Computed values

compound & space group & system & functional & result & observed \\
\hline
ReIrGa$_{5}$Si & C2/m & - & r²SCAN & density ρ 8.87 g/cm^3; signed distance to the hull of all other phases (positive above) 107 meV atom⁻¹; atomization energy per atom 4.43 eV/atom; electronic density of states at the Fermi level N(E$_{F}$) 0.35 per eV per atom & - \\
KAuTe & P6$_{3}$/mmc & - & r²SCAN & average volume per atom 31.4 Å³/atom & volume 30.36 Å³/atom (diffraction) \\
HgZn$_{6}$O$_{7}$ & C2 & - & r²SCAN+rVV10 & shear elastic modulus 32 GPa; elastic modulus 88 GPa & - \\
HgZnBiI & Pmma & (001) surface & r²SCAN+rVV10 & surface formation energy 0.18 J/m² & - \\
KTaB$_{2}$O$_{6}$ & Cmc2$_{1}$ & - & r²SCAN & average volume per atom 14.6 Å³/atom & - \\
Ba4Al6O12Te & I-43m & - & r²SCAN+rVV10 & magnetization M 0.00 μ_B/atom & - \\
CaCdO$_{2}$(10$\bar{1}$4) slab & R$\bar{3}$m & - & r²SCAN & surface formation energy 0.76 J/m² & - \\
Li4MgGa2SnO8 & P43212 & interstitial H & the study of a defect in HSE06 (with r²SCAN's lattice and size correction) & depth of the defect donor level from the conduction band edge (HSE06 hybrid functional) 0.41 eV; acceptor transition level of the defect above the valence band maximum (HSE06) 5.10 eV; deepest defect energy level above the VBM or below the CBM, whichever is closer (DFT-HSE06) 0.41 eV; E$_{f}$(H_i⁺, E$_{F}$ = E$_{VBM}$) from HSE06 referenced to H$_{2}$(g) -2.44 eV & - \\
Pd$_{3}$B & R$\bar{3}$c & - & r²SCAN & density ρ 10.37 g/cm^3; atomization energy per atom 4.90 eV/atom; electronic density of states at the Fermi level N(E$_{F}$) 0.273 per eV per atom & Pd3B (Pnma): density 10.925 g/cm³ (X-ray) \\
PbSe & Cmcm & - & optB86b-vdW & calculated VBM–CBM gap 0.73 eV & PbSe (NaCl type, Fm-3m): band gap 0.26 eV (at L) \\
Sc$_{6}$Hf$_{2}$N$_{7}$ & P$\bar{3}$m1 & - & r²SCAN & average volume per atom 12.2 Å³/atom & - \\
Sc$_{2}$SiS & Cmcm & - & r²SCAN & shear elastic modulus 71 GPa; elastic modulus 173 GPa & - \\
Nb$_{3}$Ni$_{6}$Al$_{2}$ & Im$\bar{3}$m & - & r²SCAN & average energy of a set of vacancies 1.94 eV & - \\
FeCoB(211) slab & P4/mbm & slab: large & RPBE & carbon adsorption energy calculated with the RPBE functional 1.81 eV; oxygen adsorption energy calculated with the RPBE functional -0.57 eV; ΔE_C* − ΔE_O* (RPBE) 2.38 eV & - \\
Na$_{2}$Mg$_{5}$HfTa$_{4}$Ru$_{4}$ & P4mm & - & r²SCAN & shear elastic modulus 34 GPa; elastic modulus 86 GPa & - \\
wurtzite ZnTe & - & - & HSE06 & calculated VBM–CBM gap 2.35 eV & ZnTe (P63mc): band gap 2.3 eV (nanostructure, micro-photoluminescence of single nanowires at room temperature) \\
Pt$_{5}$Cd$_{3}$ & P4/mmm & - & r²SCAN & formation enthalpy -0.29 eV/atom & - \\
C-type Lu$_{2}$Si$_{2}$O$_{7}$(132) slab & - & - & r²SCAN+rVV10 & surface formation energy 1.51 J/m² & - \\
Sc2W5O2 & I4/mmm & (001) surface & r²SCAN+rVV10 & surface formation energy 1.20 J/m² & - \\
LaMoSbO6 & Pnna & - & r²SCAN & density ρ 5.66 g/cm^3; signed distance to the hull of all other phases (positive above) 42 meV atom⁻¹; atomization energy per atom 5.68 eV/atom & - \\
HgSn11Se22 & P-1 & - & r²SCAN+rVV10 & average volume per atom 27.0 Å³/atom & - \\
RbGaC$_{9}$Te$_{2}$ & Pmna & - & r²SCAN+rVV10 & average volume per atom 19.4 Å³/atom & - \\
Ba$_{4}$Sb$_{6}$O$_{19}$ & I23 & face: (1 1 0) & r²SCAN & surface energy of the most stable (110) termination 0.90 J/m² & - \\
Ag7Hg4AlSn3TcTe8Se8 & P1 & - & r²SCAN+rVV10 & maximum magnetic moment on an individual atom 3.18 μ_B; μ$_{0M}$ 0.06 T & - \\